| compound | symmetry | observed | functional | result |
|---|---|---|---|---|
| Ti$_2$V$_2$Co | I4/mmm | - | r²SCAN+rVV10 | largest site-resolved magnetic moment 1.17 Bohr magnetons; spontaneous magnetization 0.00 T; unsigned degree of spin polarisation at E$_F$ 0.00 %; magnetic energy difference ΔE = E$_{other}$ − E$_{FM}$ (lowest-energy other order) -4 meV per magnetic atom |
| chalcopyrite-type ZnGeP$_2$ | - | volume = 20.05 Å³/atom (diffraction) | DFT-HSE06 | cell volume per atom 20.1 A^3/atom |